DFT results

Calculations on K2HoScS4 (P2/m) with r²SCAN yield a cell volume per atom of 24.3 Å³/atom.
With r2SCAN+rVV10, we obtain for FrKSb3 (Fmmm) a cell volume per atom of 43.7 Å³/atom.
Calculations on BiNi2Te3 (P-3m1) with r2SCAN+rVV10 yield a cell volume per atom of 23.1 Å³/atom.
With r²SCAN, we obtain for Ca2LaNi2 (C2/c) a cell volume per atom of 25.8 Å³/atom.
With r2SCAN+U, we obtain for MgNiO3 (Pnma) a cell volume per atom of 8.8 Å³/atom.
Calculations on BiSb9 (Cm) with r2SCAN+rVV10 yield a cell volume per atom of 31.2 Å³/atom.
With r2SCAN+U, we obtain for NiP2TeO8 (P2_1/m) a cell volume per atom of 12.1 Å³/atom.
With r²SCAN, we obtain for BaNi2Zn3 (Cmcm) a cell volume per atom of 17.7 Å³/atom.
With r²SCAN, we obtain for Nb2Ir2GaBi (I-42d) a cell volume per atom of 19.6 Å³/atom.
With r²SCAN, we obtain for Sc2MgS (R-3m) a cell volume per atom of 21.5 Å³/atom.
With r²SCAN, we obtain for Ba4RhIn (C2/c) a cell volume per atom of 40.0 Å³/atom.
With r²SCAN, we obtain for La4RuSn (C2/c) a cell volume per atom of 31.7 Å³/atom.
Calculations on KTl2GaF6 (Fm-3m) with r²SCAN yield a cell volume per atom of 16.9 Å³/atom.
Calculations on Cs2YScSe4 (P-3m1) with r2SCAN+rVV10 yield a cell volume per atom of 30.3 Å³/atom.
With r²SCAN, we obtain for K3NaHg2F9 (P-3m1) a cell volume per atom of 16.9 Å³/atom.
With r2SCAN+rVV10, we obtain for Cs2RbInAs2 (Ibam) a cell volume per atom of 37.5 Å³/atom.
Calculations on Cs3RbAu2P2 (Pm) with r2SCAN+rVV10 yield a cell volume per atom of 33.0 Å³/atom.
Calculations on SrRh6Si3As (P-6m2) with r²SCAN yield a cell volume per atom of 15.0 Å³/atom.
Calculations on Hf2Pt2SnGe (Pm) with r²SCAN yield a cell volume per atom of 20.3 Å³/atom.
With r2SCAN+U, we obtain for Ac2FeInO6 (C2/m) a cell volume per atom of 13.7 Å³/atom.
With r2SCAN+rVV10, we obtain for Pt2IrO6 (C2/m) a cell volume per atom of 11.7 Å³/atom.
Calculations on YbSc3(BO3)4 (P-1) with r²SCAN yield a cell volume per atom of 10.4 Å³/atom.
Calculations on KNa(O2)2 (P2/c) with r²SCAN yield a cell volume per atom of 15.5 Å³/atom.
Calculations on Na3LaU2N6 (C2/m) with r²SCAN yield a cell volume per atom of 15.6 Å³/atom.
With r2SCAN+rVV10, we obtain for Nb2Se3S (P3m1) a cell volume per atom of 21.6 Å³/atom.
With r²SCAN, we obtain for ZrNi2 (Cmcm) a cell volume per atom of 14.2 Å³/atom. When ZrNi2 (Fd-3m) is measured, the volume is 13.84 Å³/atom (diffraction).
Calculations on Li4GaTaO6 (C2) with r²SCAN yield a cell volume per atom of 9.1 Å³/atom.
Calculations on Cs2RbGaF6 (Fm-3m) with r²SCAN yield a cell volume per atom of 19.2 Å³/atom.
Calculations on PtSe2Br2 (C2/m) with r2SCAN+rVV10 yield a cell volume per atom of 24.7 Å³/atom.
Calculations on CuHfSn2S5 (Cmc2_1) with r²SCAN yield a cell volume per atom of 21.4 Å³/atom.
Calculations on Na4Au2BiSb (Amm2) with r2SCAN+rVV10 yield a cell volume per atom of 25.6 Å³/atom.
Calculations on Ba4AsPI2 (P2/m) with r2SCAN+rVV10 yield a cell volume per atom of 40.6 Å³/atom.